Simulation summary

Formula	Symmetry	Case	Theory	Remark	Result	experimental value
chalcopyrite zinc silicon diphosphide	-	-	r²SCAN+D3(BJ)-ATM	-	lowest optical phonon at the zone centre (negative if imaginary) 108.7 cm⁻¹; mean electronic relative permittivity 9.479; long-wavelength refractive index (mean over directions) 3.079	electronic permittivity = 9.26 (in the basal plane, 300 K, infrared reflectivity), refractive index = 3.31 (at 600 nm, in the basal plane, 300 K)
CsAuMnTe2	Cmme	-	r²SCAN+rVV10	not the ground state	volume 34.1 Å³ per atom	-
potassium lithium mercury selenide KLiHgSe2	I-4m2, tetragonal	-	MVS	-	electron effective mass 0.23 electron masses	-
Ge2N2O	Cmc2_1, orthorhombic	(001) plane strained biaxially by +0.8%	r2SCAN meta-GGA	-	longest distance from Ge to its first shell of neighbours 1.836 Å; strain normal to the (001) plane -0.161 %	-
In2CO	I-42d	-	WC	doubtful: it includes the strain energy of another functional's geometry	formation energy -0.17 eV per atom	-
Be4Zn2S3Se3	P3m1	-	GGA-PBEsol	-	hole mass (harmonic mean over directions) 0.453 m_e; shear modulus (Hill average) 44.98 GPa; Young's modulus (Hill average) 113.7 GPa; elastic constant C11 139.4 GPa; elastic constant C12 51.12 GPa	-
Te5Se3O16	Pm, monoclinic	-	rVV10	doubtful: the cell and its end members may not have kept one structure	energy of mixing from SeO2 and TeO2 in the P42/mbc structure -5.374 meV/atom	-
Cd2SnSiP4	I-4, tetragonal	(110) plane strained biaxially by +2.4%	mBEEF	-	theoretical band gap 1.38 eV	-
copper scandium sulfide CuScS2	I-42d, tetragonal	-	HSE06 hybrid DFT	-	theoretical band gap 2.25 eV	CuScS2 (P3m1): band gap = 2.05 eV (powder, diffuse reflection spectroscopy)
Pd7Ni intermetallic	Fm-3m, cubic	-	MACE-MPA-0 (machine-learned potential)	-	shear modulus (Hill average) 54.23 GPa; Young's modulus (Hill average) 145.2 GPa; elastic constant C11 188.0 GPa; elastic constant C12 131.7 GPa; elastic constant C44 83.95 GPa; Poisson's ratio (Hill average) 0.339	-
Mg2HfGeSe6	R3, rhombohedral	-	LAK	doubtful: it includes the strain energy of another functional's geometry	formation energy -0.91 eV per atom	-
potassium sodium zinc phosphide KNaZn2P2	P-3m1, trigonal	-	GGA-PBEsol	-	electron effective mass 0.14 electron masses	-
HgZn4Se3Te2	R3m, rhombohedral	-	GGA-PBEsol	-	volume 25.7 Å³ per atom	-
ZnTe (zinc telluride)	-	under uniaxial strain of +2.4% in the [110] direction	SG4	-	theoretical smallest direct gap 1.192 eV	unstrained ZnTe (F-43m): band gap = 2.26 eV (bulk)
CBrN	Pmmn, orthorhombic	pressurized to 6 GPa	DFT-LDA	-	theoretical smallest direct gap 4.109 eV	-
W3Fe	Fm-3m	-	GGA-PBEsol	not the ground state	magnetic moment 0.46 μB per atom	-
SrTa2O6	C2/m	+2.4% shear strain between [100] and [010]	GGA-PBEsol	without LO-TO splitting	highest zone-center phonon 843 cm⁻¹	-
ZrPd3Au2 intermetallic	Cmmm, orthorhombic	(001) plane strained biaxially by +1%	r2SCAN meta-GGA	-	longest distance from Pd to its first shell of neighbours 3.001 Å; strain normal to the (001) plane -1.182 %	-
barium hafnium titanium phosphide Ba3HfTi2P6	C2/m, monoclinic	-	GGA-PBEsol	-	bulk modulus 76 GPa	-
Al2B	P-3m1	on the lattice of Al2C	r²SCAN+D3(BJ)	-	mean distance to the nearest neighbour 2.103 Å; mean distance from the B site to its 6 nearest neighbours 2.103 Å	-
Mg3ZnGe2O8	R-3m	on the lattice of Mg3ZnSi2O8	DD-r²SCANH+SOC	-	theoretical smallest direct gap 6.598 eV	-
Pt2CoAl3 intermetallic	P4/mmm, tetragonal	-	GGA-PBEsol	without LO-TO splitting	highest zone-center phonon 353 cm⁻¹	-
Ga4Al2N4SbP	Cm, monoclinic	(100) plane strained biaxially by +1.5%	HSE06 hybrid DFT	-	density of states within about 0.4 eV of the Fermi level 0.049 states/eV per atom; energy relative to the unstrained cell 6.303 meV/atom; mean in-plane stress, positive in tension 4.508 GPa	-
copper zinc bromide Cu2ZnBr4	I-42m, tetragonal	-	SCAN+rVV10	-	volume 24.5 Å³ per atom	-